Calculated properties

HSE gives AuAgZn2 in Fm-3m a calculated Eg of 0.00 eV.
HSE gives C₆Si₅Sn in P3m1 (-2.4% biaxial strain parallel to (0001), zero out-of-plane strain) a calculated Eg of 1.28 eV.
HSE gives GaB4As3PSb in P1 (-2.4% uniaxial strain along [100], other dimensions held) a calculated Eg of 1.39 eV.
HSE gives ordered Al₀.₂₅In₀.₇₅P in P-43m (-3% [111] uniaxial strain, lateral dimensions fixed) a calculated Eg of 2.10 eV. In the lab, Al0.25In0.75P (alloy, P63mc) shows a band gap of 2.05 eV (nanostructure, 300 K, cathodoluminescence).